Calculated properties

| crystal | symmetry | experiment | method | rigidity modulus [GPa] | elastic modulus (E) [GPa] | Poisson ratio | D<sub>calc</sub> [g/cm^3] | bulk modulus B [GPa] | elastic anisotropy (universal index) |
|---|---|---|---|---|---|---|---|---|---|
| AuAgMg | Imm2 | - | r²SCAN | 21.1 | 58.9 | 0.39 | 10.4 | 91.8 | 18 |
| C<sub>12</sub>H<sub>12</sub>Dy<sub>2</sub>N<sub>2</sub>O<sub>16</sub> | P-1 | - | r2SCAN+rVV10 | 16.7 | 43.1 | 0.30 | 2.97 | 26.8 | 5.1 |
| 3R-molybdenum(IV) sulfide | - | density = 5.0098 g/cm³ (3R, single crystal), bulk modulus = 49 GPa (3-layer polytype, powder, 300 K, synchrotron X-ray diffraction); MoS2 (phase not stated): Young's modulus = 270 GPa (single and few-layer) | r2SCAN+rVV10 | 39.4 | 96.3 | 0.22 | 4.91 | 38.7 | 5.6 |
| Co<sub>2</sub>CaGeAs | I4mm | - | r²SCAN | 62.2 | 152 | 0.22 | 6.28 | 90.6 | 0.22 |
| Ga<sub>2</sub>Ca<sub>3</sub>Ge<sub>2</sub> | Immm | - | r²SCAN | 39.7 | 95.3 | 0.20 | 4.01 | 51.9 | 0.29 |
| CsBe<sub>2</sub>HP<sub>2</sub>O<sub>8</sub> | P-1 | - | r²SCAN | 42.1 | 101 | 0.20 | 3.32 | 54.0 | 0.37 |
| Pd5Ag2Sb | I4/mmm | - | r²SCAN | 40.5 | 111 | 0.38 | 11.2 | 149 | 1.2 |
| Ce2BiN | P4/nmm | - | r2SCAN+rVV10 | 31.0 | 79.4 | 0.28 | 8.08 | 60.1 | 1.9 |
| tellurium dioxide | Ima2 | TeO2 (P41212): Young's modulus = 45 GPa; TeO2 (amorphous): Poisson's ratio = 0.233 (298 K, ultrasonic); TeO2 (paratellurite, P41212): shear modulus = 19 GPa (298 K, isotropic average), density = 5.99 g/cm³ (298 K); TeO2 (tetragonal, P41212): bulk modulus = 43.22 GPa (298 K, isothermal, Hill average from single-crystal constants, ultrasonic pulse) | r²SCAN | 24.0 | 58.2 | 0.21 | 5.22 | 28.9 | 3.3 |
| Ni<sub>2</sub>Zr | Cmcm | - | r²SCAN | 50.9 | 139 | 0.37 | 8.16 | 175 | 2.3 |
| AuPt<sub>2</sub>Sc<sub>4</sub> | R-3m | - | r²SCAN | 27.4 | 75.9 | 0.39 | 9.10 | 113 | 1.6 |
| WLa<sub>2</sub>Te<sub>6</sub>O<sub>18</sub> | P3c1 | - | r2SCAN+rVV10 | 32.7 | 82.9 | 0.27 | 6.25 | 57.3 | 1.4 |
| W<sub>7</sub>Ti<sub>2</sub> | P-3m1 | - | r²SCAN | 90.7 | 244 | 0.35 | 16.1 | 265 | 0.24 |
| cadmium(II) oxide | R3m | CdO (Fm-3m): bulk modulus = 150 GPa (powder, high-pressure X-ray diffraction); CdO (rock-salt, Fm-3m): density = 8.2 g/cm³ | r²SCAN | 16.4 | 46.8 | 0.43 | 6.54 | 106 | 0.37 |
| Mg5Ag4Ga | P4/mmm | - | r²SCAN | 25.5 | 68.0 | 0.33 | 5.70 | 66.9 | 5.5 |
| AgLuSi | P-62m | - | r²SCAN | 65.4 | 162 | 0.24 | 9.12 | 102 | 0.10 |
| Na2HPO3 | P21/c | - | r²SCAN | 22.0 | 54.9 | 0.25 | 2.50 | 34.5 | 0.52 |
| BiCaSe<sub>2</sub>F | P4/nmm | - | r2SCAN+rVV10 | 22.5 | 59.7 | 0.33 | 6.03 | 55.4 | 3.4 |
| MnMoTa<sub>2</sub> | Fm-3m | - | r²SCAN | 89.8 | 238 | 0.32 | 13.7 | 223 | 0.64 |
| C<sub>13</sub>H<sub>14</sub>CdCl<sub>2</sub>N<sub>2</sub> | P2/c | - | r2SCAN+rVV10 | 8.0 | 21.0 | 0.32 | 1.98 | 16.7 | 1.0 |
| PdAg5Au2 | Cm | - | r²SCAN | 34.0 | 93.4 | 0.37 | 12.7 | 123 | 0.36 |
| SrYCuTe₂Se | Cmcm | - | r2SCAN+rVV10 | 30.1 | 75.2 | 0.25 | 5.84 | 50.1 | 0.26 |
| AgCu4F7 | Imm2 | - | r²SCAN | 19.9 | 53.7 | 0.35 | 5.49 | 51.0 | 1.6 |
| NbRuPdPt | Pmmm | - | r²SCAN | 132 | 338 | 0.29 | 13.7 | 263 | 0.33 |